Computed values

Within PBE, ordered In0.5Ga0.5P0.5Sb0.5 (P3m1, #156) is found to have a lowest optical-branch frequency at the BZ center (negative for an imaginary mode) of 39.49 cm⁻¹.
As measured, Fe0.5Ni0.5 (alloy, Fm-3m) has a saturation moment per atom of 1.56 μB (single crystal, 300 K, disordered, volume magnetization). Within PBEsol, L10 NiFe (P4/mmm) (started as P4/mmm) is found to have a net magnetization of 1.58 μ_B/atom.
SnGe2C3 (Imm2) (on the lattice of SnSi2C3) was studied in PBEsol (remark: without LO-TO splitting), where its highest Γ-point phonon frequency equals 824 cm⁻¹.
Within PBEsol, CuBiO2 (Immm, #71) (-2.25% biaxial strain parallel to (010)) is found to have a hole eff. mass (directional harmonic avg.) of 1.270 mₑ, a strain energy E_s of 10.44 meV per atom and a direction-averaged in-plane stress σ_ip (positive for tension) of -4.442 GPa.
Within PBE0@PBE, ordered HfSn0.5Ge0.5O4 (Cmmm, #65) (-1.5% biaxial strain parallel to (010)) is found to have a computed minimum direct energy gap of 4.848 eV.
ordered Hf0.5Ti0.5Si2 (F222, #22) was studied in PBE, where its ΔH_f equals -0.51 eV atom⁻¹.
Within HSE06@PBE, TlGa2AlP4 (Pm, #6) is found to have a computed electronic band gap of 1.37 eV.
Within GLLB-SC, K4BePAs (R3m, #160) (under +1.12% shear between [1-100] and [0001]) is found to have an electron band mass of 0.36 mₑ.
Within WC, HfFe6Ge6-type LuMn6Sn6 is found to have a net magnetization of 1.02 μ_B/atom.
When SnS (orthorhombic, distorted NaCl) is measured, the band gap is 1.09 eV (300 K, direct). Within LDA, beta-SnS (Cmcm, #63) is found to have a computed electronic band gap of 0.28 eV.
Ba2TiRuO6 (P4/mmm, #123) (+1.5% biaxial strain parallel to (100)) was studied in PBE, where its volume per atom equals 13.3 Å³ per atom.
NaCu7O4 (C2/m, #12) was studied in PBE+D4 (remark: doubtful: it includes the strain energy of another functional's geometry), where its ΔH_f equals -0.42 eV atom⁻¹.
ordered Sn0.75Si0.25O2 (Cmmm, #65) (ordered, space group Pmmm, 50% unlike pairs) was studied in PBE, where its crystal density equals 6.242 g/cm^3, its average nearest-neighbor distance equals 1.928 Å, its cell parameter a equals 6.606 Å, its unit cell dimension b equals 6.622 Å and its cell parameter along the c axis equals 6.229 Å.
ordered InTe0.25Se0.25S0.5 (R3m, #160) (under +2.25% shear between [1-100] and [0001]) was studied in PBE+D3(BJ) (remark: doubtful: the gap is so narrow that the bands may be inverted), where its electron band mass equals 0.09 mₑ.
Ti (Fm-3m) was studied in WC (remark: doubtful: it includes the strain energy of another functional's geometry), where its structural energy difference ΔE relative to the hcp phase equals 57.32 meV per atom.
CaZnO2 (P-4m2, #115) was studied in SevenNet-l3i5 (machine-learned potential), where its incompressibility equals 96 GPa.
In experiments on Te (P3121), the C44 is 31.8 GPa (single crystal), the Poisson's ratio is 0.33 (hexagonal), the longitudinal speed of sound is 2610 m/s, the transverse speed of sound is 1.41 km/s (polycrystal, 98% dense, ultrasonic pulse-echo) and the Debye temperature is 153 K (low temperature limit). t-Te was studied in PET-OMat-S (machine-learned potential), where its elastic stiffness constant C44 equals 24.03 GPa, its Poisson's ratio (Voigt–Reuss–Hill average) equals 0.293, its speed of sound (longitudinal, polycrystalline) equals 2.580 km s⁻¹, its v_t (polycrystal) equals 1.395 km s⁻¹ and its θ_D from elastic constants equals 141.4 K.
Within mBJ, Ge2ZrTiO6 (Amm2) is found to have a hole eff. mass (directional harmonic avg.) of 0.942 mₑ.
A sheet of MgGe2O3 was studied in RPBE, where its computed minimum direct energy gap equals 2.641 eV.
Within PBE, Hf4PdCd (C2/m) (-3% uniaxial strain along [010], other dimensions held) is found to have a density of states within about 0.2 eV of the Fermi energy of 0.474 states/eV per atom, a strain energy E_s of 11.36 meV per atom and a stress along the uniaxial loading direction (positive for tension) of -6.201 GPa.
Within GFN1-xTB (tight binding), CuPt-ordered InP0.5As0.5 is found to have a volume per atom of 27.2 Å³ per atom.
Within MACE-MPA-0 (machine-learned potential), Pb2MgIrO6 (Fm-3m, #225) is found to have a lowest optical-branch frequency at the BZ center (negative for an imaginary mode) of -162.2 cm⁻¹.
In experiments on HgTe (F-43m), the volume is 33.70 Å³/atom (diffraction). Within PBE, HgTe (P3221) is found to have a volume per atom of 33.7 Å³ per atom.
KYSn2O6 (Amm2) was studied in PBEsol, where its computed electronic band gap equals 1.41 eV.